Computed values

r2SCAN+rVV10 predicts that orthorhombic ordered Sn0.5Ge0.5O2 (010) in Cmmm (10.0 Å slab) (remark: doubtful: it includes the strain energy of another functional's geometry) has a surface energy σ of 1.6 J/m^2.

DFT-PBEsol gives Ga substituting for Si (site 1 of 7) in 21R-SiC in R3m (14.3% Ga) (remark: doubtful) a net spin magnetic moment per cell of 0.133 μ_B and a maximum atom-resolved spin moment of 0.054 μ_B.

HSE03 gives Sr2MnO4 in I4/mmm a calculated largest gap near EF of 1.920 eV, a calculated electronic gap between occupied and empty levels of 1.920 eV and a maximum atom-resolved spin moment of 2.894 μ_B. Experiment gives Sr2MnO4 (I4/mmm) an ordered moment of 2.42 μB (K2NiF4 type, for Mn, along c, neutron diffraction).

DFT-PBEsol gives tetragonal WHfO4 (101) in P4/mmm (8.6 Å slab) a surface energy σ of 1.1 J/m^2.

DFT-PBEsol gives trigonal potassium aluminum molybdate (10-10) in P-3m1 (4.9 Å slab) a CBM depth below vacuum of 5.9 eV.

MACE-MPA-0 (machine-learned potential) gives a neutral silicon antisite on the nickel site (Si_Ni) (site 2 of 3) in monoclinic Ni3PtSi4 in Pm (vs. pure elements, 32 atoms/cell) a formation energy E_f of 2.2 eV.

DFT-PBEsol gives the (110) surface of PtGa in P213 (3.5 Å film) a surface energy σ of 1.4 J/m^2.

HSE06@PBE gives a 2D slab of indium monosulfide a calculated largest gap near EF of 2.558 eV and a calculated electronic gap between occupied and empty levels of 2.558 eV.

DFT (LDA) predicts that hexagonal cadmium sulfide (10-10) in P63/mmc (9.9 Å slab) has an IP of 5.9 eV. Experimentally, CdS (P63mc) has an ionisation energy of 7.26 eV (photoemission).

DFT-PBE predicts that monoclinic Sn3Te2 in P21/m has a minimum distance between any two atoms of 3.058 Å.

DFT-PBE gives a neutral native boron interstitial (B_i) in hexagonal Ru2B3 in P63/mmc (Ru-rich limit, 40-atom supercell) a formation energy E_f of 2.3 eV.

DFT-PBE gives c-boron arsenide (110) (15.3 Å slab) an IP of 5.1 eV.

PBE+D3 gives NaCl-type lutetium monoselenide a DOS near EF (about ±0.2 eV) of 0.470 states/eV per atom and a Fermi velocity averaged over the Fermi surface of 8.700 10⁵ m/s.

PET-OMAD-S (machine-learned potential) predicts that trigonal ordered GaAs0.5Sb0.5 (11-20) in P3m1 (6.2 Å slab) has a surface energy σ of 0.5 J/m^2.

DFT-PBE gives the (100) surface of Sr2HfTiO6 in I4/m (5.7 Å film) a surface energy σ of 0.9 J/m^2.

DFT-PBEsol predicts that rhombohedral InLiAsCl in R3m has a lattice parameter along the a axis of 4.222 Å and a length of lattice vector c of 20.10 Å.

DFT-PBE gives cubic PbMg3Ca4Ge4 in P-43m a calculated bandgap of 0.0 eV.

hybrid DFT (HSE06) predicts that wurtzite lithium iodide (10-10) (15.8 Å slab) has a CBM depth below vacuum of 2.0 eV. In the lab, LiI (Fm-3m) shows an electron affinity of 1.4 eV.

SevenNet-l3i5 (machine-learned potential) gives a neutral vacancy on the arsenic sublattice (V_As) (next to 1 Al and 3 Ga) in trigonal AlGa2As3 in P3m1 (vs. pure elements, 24 atoms/cell) a formation energy E_f of 2.9 eV.

DFT-PBE gives trigonal Zn3Hg3TeS2Se3 in P31m a density of 6.375 g cm⁻³, a mean nearest-neighbor separation of 2.500 Å, a lattice parameter along the a axis of 7.287 Å, a length of lattice vector c of 6.948 Å, a mean interatomic distance between sulfur and its 4 nearest neighbouring atoms of 2.523 Å and a mean interatomic distance between tellurium and its 4 nearest neighbouring atoms of 2.765 Å.

Stillinger-Weber (force field) predicts that monoclinic Cd6SeS5 in Cm has a G_Hill of 39.66 GPa, a Young's modulus (Voigt–Reuss–Hill average) of 97.42 GPa, a highest Gamma-point phonon wavenumber of the calculated cell of 377.1 cm⁻¹, a mixing energy relative to CdSe and CdS in the F-43m structure of 2.527 meV per atom, a Voigt-Reuss-Hill Poisson ratio ν_VRH of 0.228 and a polycrystalline longitudinal sound velocity of 4.746 km/s.

DFT-PBEsol gives monoclinic PdPt in C2/m a DOS near EF (about ±0.2 eV) of 1.978 states/eV per atom and a Fermi velocity averaged over the Fermi surface of 2.835 10⁵ m/s.

PBE+D3 gives an antimony atom occupying a germanium lattice site (Sb_Ge) (site 2 of 3) in monoclinic ordered Ge1.5Si1.5N4 in Pm (sublattice concentration 1/6) (remark: doubtful: the moment doesn't fit the electron count, so bands are partly filled on this k-mesh) a net spin magnetic moment per cell of 0.503 μ_B and a maximum atom-resolved spin moment of 0.134 μ_B.

PBE+D3(BJ) gives a 2D slab of orthorhombic tungsten ditelluride in Pmn21 (1 layer thick) a work function Φ of 4.3 eV. Experiment gives WTe2 (Pmn21) a work function of 4.9 eV ((001) face, laser ARPES).

PET-MAD-S 1.6 (machine-learned potential) predicts that a phosphorus atom occupying a silicon lattice site (P_Si) (next to 1 Ge and 3 Sn) in trigonal ordered Sn0.5Ge0.25Si0.25 in P3m1 (sublattice concentration 1/8) has an energy of substitution of -0.1 eV.

DFT-PBE predicts that CeIr2 in Fd-3m has a lattice parameter along the a axis of 7.622 Å. In the lab, it shows a = 7.571 Å (C15 Cu2Mg type).

DFT-PBE predicts that trigonal Sn2CuAu (11-20) in P-3m1 (4.3 Å slab) has a mean nearest-neighbor separation of 2.641 Å, a film thickness t from the outermost nuclear positions of 2.407 Å and a minimum distance between any two atoms of 2.632 Å.

SCAN gives cubic PtVSi in F-43m a DOS near EF (about ±0.2 eV) of 0.544 states/eV per atom, a Fermi velocity averaged over the Fermi surface of 2.278 10⁵ m/s, a spin polarization near EF of 100 % and a maximum atom-resolved spin moment of 1.028 μ_B.

PBE+D3(BJ) predicts that LiInTe2 in P3m1 (remark: doubtful: it includes the strain energy of another functional's geometry) has a formation energy per atom of -0.5 eV per atom.

hybrid DFT (HSE06) gives hexagonal gadolinium oxide (0001) in P-3m1 (17.5 Å slab) a total magnetic moment per atom of 2.8 μ_B/atom.

DFT (LDA) predicts that a (001) surface slab of lead telluride (≈10 Å thick, Pb → Sn substitution at the outermost Pb sites) has a calculated bandgap of 0.3 eV.

DFT-PBEsol predicts that the (110) surface of L10 PtFe in P4/mmm (7.6 Å film) has a DOS near EF (about ±0.2 eV) of 1.109 states/eV per atom, a spin polarization near EF of -50.26 % and a maximum atom-resolved spin moment of 3.053 μ_B.